First-principles data

orthorhombic PtSi, (100) face, 8.4 Å thick film by GGA-PBEsol -> density of states N(E) averaged over approximately E_F ± 0.2 eV 0.325 states/eV per atom
Al3BP4 (space group #8), neutral B-site vacancy (V_B), pure-element reservoirs, 32-atom supercell by PET-OMat-S (machine-learned potential) (remark: doubtful: the cell, or its vacuum, may be too small for this result) -> defect formation energy 1.28 eV
PtKCsCl3Br3 (space group #160), (11-20) face, 7.5 Å thick film by PET-OMAD-S (machine-learned potential) -> E_surf 0.07 J/m^2
B2 AgSc, (110) face, 14.4 Å thick film by GGA-PBE -> density of states N(E) averaged over approximately E_F ± 0.2 eV 1.012 states/eV per atom
Ge3N4, (0001) surface slab, t ≈ 8 Å, outermost N atoms replaced with As by r²SCAN -> electron affinity 4.60 eV
Nb2LiNaO6 (space group #146), Ti on the Nb site (Ti_Nb) (3-fold site), 1 out of 8 by GGA-PBEsol -> length of lattice vector a 5.256 Å, length of lattice vector c 14.80 Å, average nearest-neighbor distance at the 3-coordinate dopant site 1.860 Å, relative change in volume per atom -0.778 %
Ge3Sn (space group #11), (010) face, film thickness: 4.1 Å, termination: H by vdW-DF2 -> calculated direct gap E_g,dir 2.738 eV
SnMnAu (space group #216) by LDA -> density of states N(E) averaged over approximately E_F ± 0.4 eV 0.284 states/eV per atom, spin polarization P close to the Fermi level 38.41 %, highest spin magnetic moment among all atomic sites 3.844 μ_B [experiment: ordered moment 3.8 μB (for Mn)]
BaSb2O6 (space group #162) by GGA-PBEsol -> average volume per atom 15.9 A^3/atom [experiment: volume 15.59 Å³/atom (294 K, diffraction)]
Janus SnSSe, ultrathin sheet, 4 ML by LDA -> calculated direct gap E_g,dir 0.850 eV
GeSiO4 (space group P21), (001) surface, 21.1 Å film by LDA -> IP 8.07 eV
Al3InO6 (space group #146), neutral Al-site vacancy (V_Al) (site 2 of 3), 40-atom supercell by GGA-PBEsol -> M_tot per cell 2.999 μ_B, highest spin magnetic moment among all atomic sites 0.301 μ_B